Simulation summary

When CuTlSe2 (I-42d) is measured, a = 5.844, c = 11.65 Å (chalcopyrite, L.T., 298 K). With revPBE+D3, we obtain for chalcopyrite CuTlSe2 a length of lattice vector a of 5.860 angstrom and a c of 11.769 angstrom. In the lab, CuPbAsS3 (Pmn21) shows a volume of 22.44 Å³/atom (diffraction). With BEEF-vdW, we obtain for seligmannite CuPbAsS3 a mean atomic volume of 24.4 A^3/atom.